At the revPBE+D3 level, AlVTe₂O₈ (P2₁/c, #14) shows a volume of 12.9 Å3/atom. Experimentally, AlVTe2O8 (P21/c) has a volume of 13.05 Å³/atom (298 K, diffraction).
At the r2SCAN0 level, chalcopyrite LiGaTe₂ (on the r2SCAN+rVV10 structure) shows a calculated bandgap of 3.33 eV. When it is measured, the band gap is 2.41 eV (chalcopyrite, single crystal, 298 K).
At the r2SCAN+D4 level, L12 ScAl₃ (Pm3̄m, #221) shows an enthalpy of formation of -0.48 eV atom⁻¹. When it is measured, the formation enthalpy is -174 kJ/mol (L12 ordered cubic, 300 K).
At the vdW-DF2 level, Be₄Si₂O₇(OH)₂ (Cmc2₁, #36) shows a volume of 9.4 Å3/atom. As measured, it has a volume of 8.94 Å³/atom (diffraction).
According to PBE0, cyclohexasulfur (S) (remark: it relaxed far from the starting structure) has a calculated bandgap of 4.46 eV. Experiment gives S (Fddd) a band gap of 2.6 eV (300 K).
At the r2SCAN0 level, CdSc₂S₄ thiospinel shows an a-axis lattice constant of 10.751 angstrom. In experiments on it, a = 10.733 Å (spinel).
At the LAK level, rocksalt YbS shows a long-wavelength transverse optical (TO) phonon frequency of 212 cm⁻¹. As measured, it has a zone-centre TO phonon of 203 cm⁻¹ (77 K, IR).
At the r2SCANh level, monoclinic Ga₂S₃ (Cc, #9) shows a calculated bandgap of 3.00 eV. Measurements on it find a band gap of 2.8 eV.
At the r2SCAN+rVV10 level, rocksalt SrO (Fm3̄m, #225) shows an aggregate shear modulus of 61.4 GPa, an isotropic Young's modulus of 152 GPa, an aggregate Poisson's ratio of 0.238, an elastic stiffness coefficient c11 of 194 GPa, an elastic stiffness coefficient c12 of 48.6 GPa and an elastic stiffness coefficient c13 of 48.6 GPa. Experiment gives SrO (Fm-3m) a shear modulus of 58.7 GPa, a Young's modulus of 146.9 GPa (240 K, Hill average of single-crystal elastic constants), a Poisson's ratio of 0.235 (isotropic average of measured elastic constants), a C11 of 160.1 GPa (rock salt, single crystal) and a C12 of 46 GPa (rocksalt).
At the revPBE+D3 level, Cr₂GaC (P6₃/mmc, #194) shows a spin magnetic moment of Cr of 0.54 Bohr magnetons.
According to AM05, Pb₇Bi₄Se₁₃ (C2/m, #12) has a volume of 29.0 Å3/atom. As measured, it has a volume of 28.43 Å³/atom (100 K, diffraction).
At the optB88-vdW level, Ni₂ZrSn (Fm3̄m, #225) shows a volume of 15.7 Å3/atom. Experimentally, it has a volume of 15.38 Å³/atom (diffraction).
According to DFT-r2SCAN, skutterudite CoAs₃ has a cohesive energy of 3.60 eV atom⁻¹.
According to BEEF-vdW, Ba₄Ge₃S₉Cl₂ (P6₃, #173) has an enthalpy of formation of -1.48 eV atom⁻¹.
At the rev-vdW-DF2 level, NbS₂Cl₂ (C2/m, #12) shows an enthalpy of formation of -1.18 eV atom⁻¹.
At the DFT-HSE06 level, 1T-PtS₂ (remark: it relaxed far from the starting structure) shows a calculated minimum direct band gap of 2.46 eV.
At the HSEsol level, CrP4 (C2/c) (remark: in its own antiferromagnetic order) shows a magnetic moment of 0.00 Bohr magnetons per atom.
At the r2SCANh level, YbTe (Fm-3m) (remark: without LO-TO splitting) shows a top zone-centre optical mode of 109 cm⁻¹. Measurements on YbTe (Fm-3m) find a zone-centre TO phonon of 98 cm⁻¹ (IR).
At the B3LYP level, rock-salt NaCl (Fm-3m) shows an elastic stiffness coefficient c33 of 46.8 GPa, an elastic stiffness coefficient c44 of 13.4 GPa and an elastic stiffness coefficient c66 of 13.4 GPa. In experiments on it, the C44 is 12.6 GPa (single crystal, 298 K, adiabatic) and the C66 is 12.8 GPa (single crystal).
At the B3LYP level, Fe₃Al (Fm3̄m, #225) shows an a-axis lattice constant of 5.901 angstrom. Measurements on Fe3Al (Fm-3m) find a = 5.792 Å (BiF3 type (D03)).
At the RPBE level, BaTiSi₃O₉ (P6̄c2, #188) shows a bulk modulus B0 of 99 GPa. When it is measured, the bulk modulus is 117.9 GPa (benitoite, low-pressure hexagonal, single crystal, single-crystal X-ray diffraction compression).
At the revTPSS level, VCl₃ (R3̄, #148) (remark: it relaxed far from the starting structure) shows an enthalpy of formation of -1.31 eV atom⁻¹. Measurements on VCl3 (R-3) find a formation enthalpy of -573 kJ/mol (298 K).
At the RPBE level, CuFeSe2 (P-42m) shows a calculated bandgap of 0.14 eV.
According to DFT-r2SCAN, Heusler Ru2MnGa (Fm-3m) has an a-axis lattice constant of 5.958 angstrom. Experimentally, Ru2MnGa (Fm-3m) has a = 5.992 Å (L21, 298 K).
According to HSE06+D3, Ba₈Sn₄S₁₅ (Pca2₁, #29) has an enthalpy of formation of -1.75 eV atom⁻¹.
At the r2SCAN with independent particles and G0W0's gap, where absorption reaches 1 per μm level, KF (Fm-3m) (on the r2SCAN structure) shows a calculated optical bandgap (Eg^opt) of 10.66 eV. Measurements on it find a band gap of 10.7 eV (rocksalt).
At the rev-vdW-DF2 level, Fe₂P (P6̄2m, #189) shows an enthalpy of formation of -0.47 eV atom⁻¹. Experimentally, it has a formation enthalpy of -38.5 kcal/mol, or -0.557 eV/atom (298 K).
According to BEEF-vdW, KSb₅S₈ (Pc, #7) has a volume of 29.1 Å3/atom.
According to optB86b-vdW, BiPS₄ (Ibca, #73) has an enthalpy of formation of -0.34 eV atom⁻¹.
According to optB88-vdW, rocksalt HfC has an elastic stiffness coefficient c33 of 519 GPa, an elastic stiffness coefficient c44 of 171 GPa and an elastic stiffness coefficient c66 of 171 GPa. In the lab, it shows a C44 of 180 GPa (B1 NaCl, 298 K).
According to DFT-HSE06, rhombohedral BiFeO₃ (R3c, #161) has a calculated minimum direct band gap of 3.57 eV.
According to revPBE, rock-salt EuSe (Fm-3m) (remark: the same as without the splitting, since it is a metal in revPBE) has a NAC-corrected ω_max at Γ of 123 cm⁻¹. Measurements on it find a zone-centre LO phonon of 182 cm⁻¹ (cubic, 300 K, IR measurement).